Computed values

Within MEAM (force field), NiCu$_{2}$ (space group P-3m1) (+1.5% [11-20] uniaxial strain) is found to have a volume per atom of 11.5 Å^3/atom.
SnNb3C2Ge2 (space group Pmm2) was studied in SOGGA, where its volume per atom equals 17.8 Å^3/atom.
TiMoC (space group R-3m) was studied in SevenNet-0 (machine-learned potential), where its volume per atom equals 12.8 Å^3/atom.
Within PBEsol, TiSi$_{2}$Se$_{6}$ (space group P-31m) is found to have a volume per atom of 20.1 Å^3/atom.
CaIrSn (space group P4/nmm) was studied in PBEsol, where its volume per atom equals 22.5 Å^3/atom.
Within r2SCAN, Ag$_{2}$InGaO$_{4}$ (space group Pmma) is found to have a volume per atom of 13.3 Å^3/atom.
Experiment gives unstrained Ba2SnO4 (I4/mmm) a volume of 16.17 Å³/atom (diffraction). Within PBEsol, Ruddlesden-Popper barium orthostannate (biaxial ε$_{∥}$ = -0.8%, (001) plane) is found to have a volume per atom of 16.0 Å^3/atom.
Within HSE06, VTiCN (space group R3m) is found to have a volume per atom of 9.1 Å^3/atom.
Within r2SCAN, Pd$_{2}$Tl$_{3}$ (space group P-3m1) is found to have a volume per atom of 22.2 Å^3/atom.
Within PBEsol, Ga$_{2}$Al$_{4}$N$_{3}$As$_{3}$ (space group P3m1) is found to have a volume per atom of 16.1 Å^3/atom.
LaIn$_{2}$HgSi (space group I4mm) was studied in r²SCAN+SOC, where its volume per atom equals 24.6 Å^3/atom.
Au$_{2}$B$_{2}$STe$_{2}$Se (space group C2) was studied in PET-MAD-S 1.6 (machine-learned potential), where its volume per atom equals 20.6 Å^3/atom.
Cd$_{2}$Fe$_{3}$Si (space group R-3m) (biaxial ε$_{∥}$ = +2.4%, (0001) plane) was studied in HSE12s, where its volume per atom equals 16.6 Å^3/atom.
RbCdSbCl$_{6}$ (space group P312) was studied in PBEsol, where its volume per atom equals 32.4 Å^3/atom.
Within r2SCAN, Ga$_{3}$AlN$_{3}$As (space group Pm) is found to have a volume per atom of 13.6 Å^3/atom.
Within r2SCAN, MgIn2SiN4 (space group I-42m) is found to have a volume per atom of 12.9 Å^3/atom.
Within LDA, W2V2CN3 (space group Cmmm) is found to have a volume per atom of 9.3 Å^3/atom.
Within PET-OMat-S (machine-learned potential), In4PAsSb2 (space group Pmm2) is found to have a volume per atom of 32.1 Å^3/atom.
Experiment gives AuCa3N (Pm-3m) a volume of 22.42 Å³/atom (diffraction). Within PBEsol, cubic antiperovskite AuCa<sub>3</sub>N is found to have a volume per atom of 21.7 Å^3/atom.
Within r2SCAN, AlSc2Zr (space group P4/mmm) is found to have a volume per atom of 21.7 Å^3/atom.
Within GFN1-xTB (tight binding), B$_{3}$N$_{2}$P (space group I-4m2) (pressure: 3 GPa) is found to have a volume per atom of 7.7 Å^3/atom.
Cu$_{2}$ZnGeTe$_{4}$ (space group I-4) (biaxial ε$_{∥}$ = -0.5%, (110) plane) was studied in PET-OMat-S (machine-learned potential), where its volume per atom equals 27.8 Å^3/atom.
Al2Si2O7 (space group C2/m) was studied in r²SCAN+D3(BJ)-ATM, where its volume per atom equals 9.7 Å^3/atom.
Cu$_{2}$CdSnSSe$_{3}$ (space group Cm) was studied in PBEsol, where its volume per atom equals 23.1 Å^3/atom.